{"formula": "NiPt₂Nb", "sg": "I4/mmm, No. 139", "xc": "PET-OMat-S (machine-learned potential)", "remark": "without LO-TO splitting", "highest phonon wavenumber at q = 0 (without LO–TO splitting) [cm-1]": 195}
{"formula": "As₂S₂Se", "sg": "R3̄m, No. 166", "xc": "PET-MAD-S 1.6+D3(BJ) (machine-learned potential)", "remark": "without LO-TO splitting", "highest phonon wavenumber at q = 0 (without LO–TO splitting) [cm-1]": 322}
{"formula": "UAu2", "sg": "P6/mmm", "xc": "GGA-PBEsol", "remark": "not the ground state; without LO-TO splitting", "highest phonon wavenumber at q = 0 (without LO–TO splitting) [cm-1]": 147}
{"formula": "ZnGa2O4", "sg": "Cmcm", "xc": "SevenNet-0 (machine-learned potential)", "remark": "without LO-TO splitting", "highest phonon wavenumber at q = 0 (without LO–TO splitting) [cm-1]": 605, "experiment": "ZnGa2O4 (Fd-3m): highest zone-centre phonon 714 cm⁻¹ (Raman)"}
{"formula": "NbTl₂CsTe₄", "sg": "I4̄2m, No. 121", "xc": "PET-OMAD-S (machine-learned potential)", "remark": "without LO-TO splitting", "highest phonon wavenumber at q = 0 (without LO–TO splitting) [cm-1]": 262}
{"formula": "CuBa₂O₂ClBr", "sg": "I4mm, No. 107", "xc": "MACE-MPA-0 (machine-learned potential)", "remark": "without LO-TO splitting", "highest phonon wavenumber at q = 0 (without LO–TO splitting) [cm-1]": 338}
{"formula": "K2CdSn", "sg": "Cmcm", "xc": "SevenNet-0 (machine-learned potential)", "remark": "without LO-TO splitting", "highest phonon wavenumber at q = 0 (without LO–TO splitting) [cm-1]": 174}
{"formula": "Sr2NiAu", "sg": "P63/mmc", "xc": "MACE-MPA-0 (machine-learned potential)", "remark": "without LO-TO splitting", "highest phonon wavenumber at q = 0 (without LO–TO splitting) [cm-1]": 164}
{"formula": "MgTlAlTe4", "sg": "I-4", "xc": "GGA-PBEsol", "remark": "without LO-TO splitting", "highest phonon wavenumber at q = 0 (without LO–TO splitting) [cm-1]": 320}
{"formula": "Sn₂Ca₃GeF₁₈", "sg": "R32, No. 155", "xc": "PET-MAD-S 1.6 (machine-learned potential)", "remark": "without LO-TO splitting", "highest phonon wavenumber at q = 0 (without LO–TO splitting) [cm-1]": 607}
{"formula": "CGe₁₃Si₂", "sg": "P3m1, No. 156", "xc": "PET-OMAD-S (machine-learned potential)", "remark": "without LO-TO splitting", "highest phonon wavenumber at q = 0 (without LO–TO splitting) [cm-1]": 606}
{"formula": "InAuPd₄", "sg": "C2/m, No. 12", "xc": "PET-OMAD-S (machine-learned potential)", "remark": "without LO-TO splitting", "highest phonon wavenumber at q = 0 (without LO–TO splitting) [cm-1]": 198}